| Compound | Symmetry | System | Functional | Remark | Result | expt. |
|---|---|---|---|---|---|---|
| LiNaSSeZn | Cm, No. 8 | - | PBEsol | - | electron effective mass 0.17 m_0 | - |
| Cl4Cs2O2Os | C2/m, No. 12 | - | r²SCAN | doubtful | hole effective mass (harmonic mean over directions) 4.452 m_0 | - |
| C3TaTi5 | P31m, No. 157 | - | GFN1-xTB (tight binding) | - | elastic stiffness c44 98.40 GPa; isotropic Poisson ratio (VRH) 0.277; aggregate compressional wave velocity V_P 7.020 km s⁻¹; transverse elastic wave velocity in the polycrystal 3.897 km s⁻¹; Debye temperature (elastic) 567.9 K | - |
| AlCuZr | P-6m2, No. 187 | - | HSE06 | - | density of states within about 0.4 eV of the Fermi energy 0.473 states/eV per atom; Γ-point frequency of the computational cell's topmost phonon branch 342.5 cm-1 | - |
| BaSnTe2 | R-3m, No. 166 | - | PBEsol | - | V/N 36.6 A^3/atom | - |
| lithium orthoniobate (Li3NbO4) | I4/mmm, No. 139 | -0.75% biaxial strain parallel to (110) | r²SCAN | - | min. optical phonon freq. at Γ (imag. as negative) -130.1 cm-1; mean high-frequency relative permittivity 4.526; n_avg (long-wavelength limit, mean over directions) 2.127 | - |
| Au2CsF8Rb | Imm2, No. 44 | - | HISS+SOC | - | theoretical energy band gap 5.82 eV | - |
| TlSbF4 | C2 | - | WC | - | V/N 18.9 A^3/atom | TlSbF4 (P21/c): volume = 18.04 Å³/atom (diffraction) |